At the PET-OMat-S (machine-learned potential) level, VCs2I3F (Immm) (uniaxial [010] strain of +3%) (remark: without LO-TO splitting) shows a highest Γ-point phonon frequency of 291 cm⁻¹.

At the HSE06 level, BaMgS2 (Cmcm) (remark: without LO-TO splitting) shows a highest Γ-point phonon frequency of 408 cm⁻¹.

According to r²SCAN+rVV10, GaSb3STe5 (R3m) (1 GPa) (remark: without LO-TO splitting) has a highest Γ-point phonon frequency of 222 cm⁻¹.

According to PBEsol, FeSi2 (Fm-3m) (-1% biaxial strain in the (111) plane) (remark: without LO-TO splitting) has a highest Γ-point phonon frequency of 333 cm⁻¹.

According to PBEsol, CaYAgSe3 (Cmcm) (remark: without LO-TO splitting) has a highest Γ-point phonon frequency of 205 cm⁻¹.

At the MACE-MPA-0 (machine-learned potential) level, Cd7S5SeTe (R3m) (remark: without LO-TO splitting) shows a highest Γ-point phonon frequency of 243 cm⁻¹.

According to HSE06+D3, YTeBr (Pmmn) (+2% biaxial strain in the (001) plane) (remark: without LO-TO splitting) has a highest Γ-point phonon frequency of 193 cm⁻¹.

At the HSE06 level, SrAg2Ga (R-3m) (+0.8% uniaxial strain along [1-100]) (remark: without LO-TO splitting) shows a highest Γ-point phonon frequency of 164 cm⁻¹.

At the PBEsol level, MgSe (magnesium selenide) (R3m) (remark: without LO-TO splitting) shows a highest Γ-point phonon frequency of 307 cm⁻¹.

Measurements on InVO4 (Cmcm) find a highest zone-centre phonon of 918 cm⁻¹ (Raman). At the HSE06 level, monoclinic InVO4 (C2/m) (remark: without LO-TO splitting) shows a highest Γ-point phonon frequency of 1005 cm⁻¹.

At the PBEsol level, ordered CaS0.2Te0.8 (I-4m2) (remark: without LO-TO splitting) shows a highest Γ-point phonon frequency of 303 cm⁻¹.

At the PBEsol level, GaMo2C (C2/m) (remark: doubtful: it relaxed to a cell whose proportions differ from the given one's by over 8%; without LO-TO splitting) shows a highest Γ-point phonon frequency of 631 cm⁻¹.

Experiment gives unstrained MgGeO3 (R-3) a highest zone-centre phonon of 719 cm⁻¹ (powder, 293 K, Raman spectroscopy). At the PBEsol level, CaIrO3-type magnesium metagermanate (under biaxial strain of +2% in the (010) plane) (remark: without LO-TO splitting) shows a highest Γ-point phonon frequency of 688 cm⁻¹.

According to optB88-vdW, fluorite-type Sn2Pt (under biaxial strain of +2.4% in the (110) plane) (remark: without LO-TO splitting) has a highest Γ-point phonon frequency of 130 cm⁻¹.

According to PBEsol, ordered In0.25Ga0.5Al0.25As (R3m) (remark: without LO-TO splitting) has a highest Γ-point phonon frequency of 360 cm⁻¹.

According to HSE06, Y2ZnGeO6 (R-3) (remark: without LO-TO splitting) has a highest Γ-point phonon frequency of 726 cm⁻¹.

At the PBEsol level, ordered AlP0.5As0.5 (P-4m2) (2 GPa) (remark: without LO-TO splitting) shows a highest Γ-point phonon frequency of 428 cm⁻¹.

At the PET-OMat-S (machine-learned potential) level, CrB-type zirconium monosilicide (+2.4% [010] uniaxial strain, lateral dimensions fixed) (remark: without LO-TO splitting) shows a highest Γ-point phonon frequency of 371 cm⁻¹.

At the PBEsol level, Cu4PtTa (F-43m) (remark: without LO-TO splitting) shows a highest Γ-point phonon frequency of 393 cm⁻¹.

At the HISS level, LiC2O2 (C2/m) (biaxially strained by +2% in the (010) plane, cell otherwise fixed) (remark: without LO-TO splitting) shows a highest Γ-point phonon frequency of 1944 cm⁻¹.

According to PBEsol, SnCuHf (F-43m) (remark: without LO-TO splitting) has a highest Γ-point phonon frequency of 204 cm⁻¹.

According to PET-OMat-S (machine-learned potential), PbSn3Si2 (Imm2) (under biaxial strain of +2.4% in the (100) plane) (remark: without LO-TO splitting) has a highest Γ-point phonon frequency of 304 cm⁻¹.

According to r²SCAN, La4Ga2Si3Ge3 (C2) (remark: without LO-TO splitting) has a highest Γ-point phonon frequency of 416 cm⁻¹.

According to PET-MAD-S 1.6 (machine-learned potential), ordered Cd0.2Mg0.8S0.8Se0.2 (R3m) (remark: without LO-TO splitting) has a highest Γ-point phonon frequency of 398 cm⁻¹.

According to HSE06, In5Sr (P6/mmm) (shear strain of +1.12% between the [11-20] and [0001] directions) (remark: without LO-TO splitting) has a highest Γ-point phonon frequency of 128 cm⁻¹.

According to PBEsol, PdRhBa2 (R3m) (remark: without LO-TO splitting) has a highest Γ-point phonon frequency of 219 cm⁻¹.

At the PET-MAD-S 1.6 (machine-learned potential) level, ordered In0.25Ga0.75As0.25Sb0.75 (Cm) (remark: without LO-TO splitting) shows a highest Γ-point phonon frequency of 173 cm⁻¹.

According to r²SCAN, Cu2ZnGeTe4 (I-42m) (-1.5% uniaxial strain along [100]) (remark: without LO-TO splitting) has a highest Γ-point phonon frequency of 224 cm⁻¹.

According to PBEsol, AlB2N2P (I-4m2) (10 GPa) (remark: without LO-TO splitting) has a highest Γ-point phonon frequency of 972 cm⁻¹.

At the r²SCAN+D3(BJ) level, AgSrI2Br (C2) (lattice parameters set to BaAgI2Br values) (remark: without LO-TO splitting) shows a highest Γ-point phonon frequency of 131 cm⁻¹.

According to PBEsol, GaZn2LiO4 (I-42m) (remark: without LO-TO splitting) has a highest Γ-point phonon frequency of 628 cm⁻¹.

At the SOGGA level, AgCsPo (P4/nmm) (remark: without LO-TO splitting) shows a highest Γ-point phonon frequency of 99 cm⁻¹.